Task: estimate the HSE06@PBE result for InGaSe2 (P-6m2) (-1.6% biaxial strain in the (0001) plane).
Answer: theoretical minimum vertical band gap 1.595 eV

Task: estimate the WC result for WMoS4 (P-6m2).
Answer: theoretical minimum vertical band gap 1.510 eV
When Mo0.5W0.5S2 (alloy, 2H, P63/mmc) is measured, the smallest direct gap is 1.94 eV (80 K, reflectance spectroscopy).